First-principles data

| compound | space group | theory | average volume per atom [Å^3/atom] | lab value |
|---|---|---|---|---|
| RhGa3 | P42/mnm | RPBE | 18.4 | RhGa3 (Cmc21): volume 15.56 Å³/atom (diffraction) |
| antifluorite sodium sulphide | No. 225 | r²SCAN | 22.9 | volume 23.39 Å³/atom (diffraction) |
| Zr2Co | I4/mcm | PET-OMat (a learned potential that was trained on PBE), at its own relaxed structure and not DFT's | 18.5 | volume 18.62 Å³/atom (diffraction) |
| AlB2-type lutetium diboride | - | r²SCAN | 11.2 | volume 11.26 Å³/atom (diffraction) |
| Sr3Cu2Sc2O5S2 | No. 139 | vdW-DF2 | 16.6 | volume 15.42 Å³/atom (diffraction) |
| B27-titanium monoboride | - | HSEsol | 10.3 | volume 10.67 Å³/atom (diffraction) |
| m-lithium zirconate | - | revPBE+D3 | 9.8 | - |
| Na7Co2O6 | C2/c | RPBE | 15.5 | volume 14.47 Å³/atom (diffraction) |